DFT-HSE06 run on Cr2CuSe4 (I41/amd, No. 141) finished: maximum local spin moment = 3.164 μ_B; vs lab value: Cr2CuSe4 (Fd-3m): ordered moment 2.81 μB (for Cr, neutron diffraction)
GAM run on HgP2 (Pna21, No. 33) (remark: doubtful) finished: effective mass of electrons = 0.26 m0
DFT-HSE06 run on NbLa2O5 (I4/m, No. 87), iron substituting for niobium (Fe_Nb), 1 out of 4 (remark: doubtful: two programs disagree under PBEsol) finished: substitution energy = 2.95 eV
DFT (LDA) run on Na2TlAs (P21/m), Pb substituting for Na (next to 4 As, 5 Na and 3 Tl), 1 in 24 (remark: doubtful: it includes the strain energy of another functional's geometry) finished: substitution energy = 1.08 eV
MACE-MPA-0 (machine-learned potential) run on CuCoAl (P-62m) finished: formation energy from the elements = -0.12 eV/atom
DFT-HSE06 run on Sc4Si3 (I-43d, No. 220), arsenic substituting for silicon (As_Si), 1 out of 12 finished: average DOS within approximately ±0.4 eV of the Fermi level = 0.486 states/eV per atom
DFT-PBEsol run on SrPd2SnP (Fmm2) finished: average DOS within approximately ±0.4 eV of the Fermi level = 0.454 states/eV per atom
r2SCAN-L run on HgCd5Se4Te2 (Cm, No. 8), neutral native tellurium interstitial (Te_i), 36-atom host supercell, chemical potentials taken from the elemental phases (remark: doubtful: it includes the strain energy of another functional's geometry) finished: E_form = 1.80 eV
DFT (LDA) run on Zr4Co7Ge3Si3 (R3m), neutral Zr vacancy (13-fold site), 34-atom cell, from the pure elements (remark: doubtful: it includes the strain energy of another functional's geometry) finished: E_form = 4.45 eV
DFT-r2SCAN run on Al7P5As2 (R3m, No. 160), neutral oxygen interstitial (O_i), 56 atoms per supercell finished: max. displacement of host atoms = 0.397 angstrom
DFT-r2SCAN run on Zn14AgHf (Amm2, No. 38), neutral zinc monovacancy (V_Zn) (next to 12 Zn), 32 atoms per supercell finished: mean outward NN displacement Δr around the defect = -0.121 angstrom, max. displacement of host atoms = 0.560 angstrom
TM run on Ba2In5Al2Ga (P-4m2) finished: average DOS within approximately ±0.4 eV of the Fermi level = 0.305 states/eV per atom
BEEF-vdW run on Zn9Cu2Hf3 (C2/m, No. 12) finished: average DOS within approximately ±0.4 eV of the Fermi level = 0.475 states/eV per atom
DFT-HSE06 run on Sn2Al3RuY3 (P-62m, No. 189), (10-10) facet, thickness t = 12.4 Å finished: calculated energy gap = 0.00 eV
r2SCAN+D3(BJ)-ATM run on Mo4S5Te3 (Pm, No. 6), neutral molybdenum antisite on the tellurium site (Mo_Te) (site 1 of 3), 24-atom host supercell, chemical potentials taken from the elemental phases finished: E_form = 4.25 eV
TM run on Al2Ga6P5As3 (Pm, No. 6), neutral gallium monovacancy (V_Ga) (site 3 of 6), 32-atom host supercell, chemical potentials taken from the elemental phases (remark: doubtful: it includes the strain energy of another functional's geometry) finished: E_form = 3.40 eV
DFT-r2SCAN run on ZnV2N (R-3m, No. 166), neutral nitrogen monovacancy (v_N), 28 atoms per supercell finished: average DOS within approximately ±0.4 eV of the Fermi level = 0.627 states/eV per atom
DFT-PBEsol run on La6Pt4CuAuIn6 (P-62m) finished: polycrystalline transverse sound velocity = 1.877 km/s, Θ_D (elastic) = 219.5 K
DFT-PBEsol run on BiPt2Y2 (P4/mbm, No. 127), (100) facet, thickness t = 3.9 Å finished: vacuum work function = 3.98 eV
DFT-HSE06 run on TiZrGe2O8 (Cm, No. 8), neutral titanium antisite on the germanium site (Ti_Ge) (5-fold site), 36-atom host supercell, chemical potentials taken from the elemental phases (remark: doubtful: it includes the strain energy of another functional's geometry) finished: E_form = -5.11 eV
DFT-PBEsol run on Y6BSe3S2 (C2/m), (010) surface, 11.7 Å film finished: vacuum work function = 2.72 eV
DFT-PBEsol run on Sn3Pd2Mg8 (Cmmm, No. 65) finished: average DOS within approximately ±0.4 eV of the Fermi level = 0.328 states/eV per atom, G_Hill = 21.66 GPa, Young's modulus (Voigt–Reuss–Hill average) = 57.23 GPa, Voigt-Reuss-Hill Poisson ratio ν_VRH = 0.321, speed of sound (longitudinal, polycrystalline) = 4.299 km/s, polycrystalline transverse sound velocity = 2.208 km/s
PET-MAD-S 1.6 (machine-learned potential) run on Zn2BeMgTe4 (Pm, No. 6) finished: formation energy from the elements = -0.66 eV/atom
optB88-vdW run on Ga3RuMg2 (R-3m, No. 166), neutral gallium antisite on the ruthenium site (Ga_Ru), 24-atom host supercell, chemical potentials taken from the elemental phases finished: E_form = 1.97 eV
DFT-PBEsol run on monoclinic iron(III) arsenate, (010) facet, thickness t = 12.2 Å (remark: not the ground state) finished: total magnetic moment per atom = 0.83 Bohr magnetons per atom
DFT-HSE06 run on Al5Ga3P5As3 (Cm, No. 8), silicon substituting for aluminum (Si_Al) (site 2 of 5), 20% Si-doped (remark: doubtful) finished: calculated largest E_g near the Fermi energy = 1.237 eV
DFT-r2SCAN run on Ba2GeTe2F2 (P-4m2, No. 115), arsenic substituting for tellurium (As_Te), 1 out of 8 finished: calculated largest E_g near the Fermi energy = 0.350 eV, calculated highest occupied to lowest unoccupied eigenvalue gap = 0.000 eV
PET-OMat-S (machine-learned potential) run on InAgY (P-62m, No. 189) finished: bulk elastic modulus = 68 GPa
DSH run on CdNa2GeSe4 (I-4, No. 82), neutral sodium antisite on the cadmium site (Na_Cd), 32 atoms per supercell finished: calculated highest occupied to lowest unoccupied eigenvalue gap = 0.000 eV, M_tot per cell = 1 μ_B, maximum local spin moment = 0.056 μ_B
DFT-PBEsol run on PdIr2Y3 (Cmmm, No. 65), neutral iridium monovacancy (V_Ir), 24-atom host supercell, chemical potentials taken from the elemental phases finished: E_form = 1.22 eV
DFT-r2SCAN run on Ag2IrF6 (P-31m), Pb substituting for Ag, 1 in 6 (remark: doubtful) finished: average DOS within approximately ±0.4 eV of the Fermi level = 0.365 states/eV per atom
PBE0 run on Sn4Sr4O11 (Pm, No. 6), lead substituting for tin (Pb_Sn) (5-fold site), 25% Pb-doped finished: calculated largest E_g near the Fermi energy = 2.162 eV, calculated highest occupied to lowest unoccupied eigenvalue gap = 2.162 eV